First-principles data

ZrAl2Ga (I4/mmm) / DFT (LDA) / bulk modulus 114 GPa
cubic TiS2 / DFT-r2SCAN / volume 19.7 Å³/atom; vs measured: TiS2 (C2/m): volume = 39.12 Å³/atom (diffraction)
ordered Ga0.4Al0.6N (R3m), -1.2% biaxial strain in the (0001) plane / DFT-PBEsol / lowest optical phonon at the zone centre (negative if imaginary) 92.39 cm⁻¹ / mean lattice thermal conductivity at 300 K 133.6 W/(m K) / lattice thermal conductivity across the c axis at 300 K 161.7 W/(m K) / mean lattice thermal conductivity at 300 K with a single isotope of each element 143.1 W/(m K)
CdBe4S2Se3 (Imm2) / AM05 (remark: doubtful) / hole mass (harmonic mean over directions) 0.538 m_e
Ag3VS2Te2 (Cmm2) / DFT-PBEsol / hole mass (harmonic mean over directions) 0.438 m_e / shear modulus (Hill average) 11.36 GPa / Young's modulus (Hill average) 29.99 GPa / Poisson's ratio (Hill average) 0.319 / longitudinal speed of sound in a polycrystal 2.863 km/s
NbC (Cmcm) / r2SCAN+SOC / volume 12.4 Å³/atom; vs measured: NbC (Fm-3m): volume = 11.16 Å³/atom (diffraction)
MnIr2Al3 (P4/mmm) / DFT-PBEsol / net moment 0.26 μB/atom
P (P2/m), -0.5% uniaxial strain along [010] / DFT (LDA) / density of states within about 0.2 eV of the Fermi level 0.042 states/eV per atom